Computed values

Compound	Symmetry	Case	Functional	Remark	Result	measured
Bi<sub>3</sub>Se<sub>3</sub>O	P6<sub>3</sub>/m	neutral Bi-on-Se antisite (Bi<sub>Se</sub>), 28 atoms/cell	r2SCAN	doubtful	D(E) averaged from about 0.4 eV below to about 0.4 eV above E<sub>F</sub> 0.270 states/eV per atom	-
HfPd<sub>5</sub>In<sub>4</sub>	P4/mmm	-	HSE12s	-	D(E) averaged from about 0.2 eV below to about 0.2 eV above E<sub>F</sub> 0.274 states/eV per atom	-
Sc<sub>2</sub>NiGa	P4/mmm	(1 1 0) face, film thickness 9.1 Å	r2SCAN	-	work function φ 3.8 eV	-
RbLiHgF<sub>6</sub>	P312	neutral Li self-interstitial (Li<sub>i</sub>), 27-atom simulation cell, with respect to the elemental phases	optB88-vdW	doubtful: it includes the strain energy of another functional's geometry	energy of formation -6.2 eV	-
NaICl<sub>2</sub>	R-3m	neutral vacancy on the Na sublattice (V<sub>Na</sub>), 28-atom simulation cell, with respect to the elemental phases	HSE06	doubtful: it includes the strain energy of another functional's geometry	energy of formation 4.1 eV	-
SrCaCr<sub>2</sub>O<sub>8</sub>	I-4m2	-	r2SCAN	-	electron effective mass m* 1.41 mₑ	-
scheelite YNbO<sub>4</sub>	-	-	HSE06	-	density 5.535 g/cm3; average distance from each atom to its closest neighbor 1.941 Å; unit-cell parameter a 5.185 Å; c-axis lattice parameter 10.97 Å; average distance from Y to its 8 nearest neighbors 2.355 Å	density 5.7 g/cm³ (fergusonite, tetragonal, natural mineral), a = 5.16, c = 10.91 Å (scheelite)
Mo<sub>2</sub>SSe<sub>2</sub>Te	P3m1	neutral vacancy on the Te sublattice (V<sub>Te</sub>), 24 atoms/cell	HSE06	-	calculated largest energy gap near the Fermi level 0.840 eV; calculated gap between the highest occupied and lowest unoccupied levels 0.840 eV	-
TiV	P4/nmm	-	MEAM (force field)	-	bulk modulus K 135 GPa	-
BaPdCl<sub>4</sub>	Pbcn	Pd-site Ag (Ag<sub>Pd</sub>), site fraction 1/4	HSE12s	-	calculated largest energy gap near the Fermi level 2.135 eV; calculated gap between the highest occupied and lowest unoccupied levels 1.878 eV; total spin magnetic moment of the cell 1 Bohr magnetons; maximum local spin moment 0.421 Bohr magnetons	-
In3Se4	C2/m	(110) surface, 3.8 Å film	HSE03	doubtful: a missing or small moment may come from starting with too little spin, or none	D(E) averaged from about 0.2 eV below to about 0.2 eV above E<sub>F</sub> 0.795 states/eV per atom	-
BaGaAl	P4/nmm	(100) surface, 11.1 Å film	SCAN+rVV10	-	work function φ 2.8 eV	-
Ti<sub>2</sub>Rh<sub>3</sub>	-	film, in (001) orientation,, ~8 Å thick, outermost Rh replaced by Co	MS0	doubtful	magnetic moment 0.3 Bohr magnetons per atom	-
Y2ZrZn3	P-3m1	(10-10) surface, 16.8 Å film	PBEsol	-	E<sub>surf</sub> 1.4 J/m^2	-
Nb2WCrC2	P4mm	neutral niobium on the tungsten site (Nb_{W}), 24-atom cell	PBEsol	-	D(E) averaged from about 0.4 eV below to about 0.4 eV above E<sub>F</sub> 0.491 states/eV per atom	-
LaCu<sub>2</sub>F<sub>6</sub>	C2/m	(1 1 0) face, film thickness 3.7 Å	WC	-	magnetic moment 0.1 Bohr magnetons per atom	-
BaCoSO	P2<sub>1</sub>/m	-	BEEF-vdW	-	maximum local spin moment 2.135 Bohr magnetons	BaCoSO (Cmcm): ordered moment 2.75 μB (for Co, at 3.5 K, by neutron diffraction, on a powder)
TiVCoAl	F-43m	(1 1 0) face, film thickness 4.2 Å	MACE-MPA-0+D3(BJ) (machine-learned potential)	-	E<sub>surf</sub> 2.6 J/m^2	-
Zr<sub>6</sub>GeSb<sub>2</sub>	P-62m	(10-10) face, film thickness 13.0 Å	HSE06	-	work function φ 3.7 eV	-
AgBSe2	-	Al substituting for B in a sheet, 1 in 8	HSE06	doubtful	electron affinity 3.6 eV	-
Pb<sub>3</sub>SnS<sub>4</sub>	C2/m	(0 1 0) face, film thickness 4.1 Å	PBEsol	-	IP 4.8 eV	-
MgTiPdIn	P4mm	-	r2SCAN+SOC	-	D(E) averaged from about 0.4 eV below to about 0.4 eV above E<sub>F</sub> 0.729 states/eV per atom	-
RhIn4	P4/mmm	-	HSE06	doubtful: it includes the strain energy of another functional's geometry	E<sub>f</sub> -0.3 eV atom⁻¹	-
V3GaO8	P1	P substituting for O (site 6 of 8), 1 in 24	rMS-RPBEl	-	total spin magnetic moment of the cell 5 Bohr magnetons	-